Simulation summary

TPSS run on CaF2-type NiSi₂ finished: volume = 13.1 Å³ per atom; vs experimental value: volume 13.17 Å³/atom (diffraction)
r²SCAN run on Ta₃CS₂ (space group Amm2, no. 38) finished: volume = 15.6 Å³ per atom
r²SCAN+rVV10 run on W3MoTe8 (space group P-6m2) finished: volume = 25.7 Å³ per atom
rev-vdW-DF2 run on CoCuTe₃ (space group C2/m, no. 12), biaxially strained by -2% in the (001) plane finished: volume = 21.7 Å³ per atom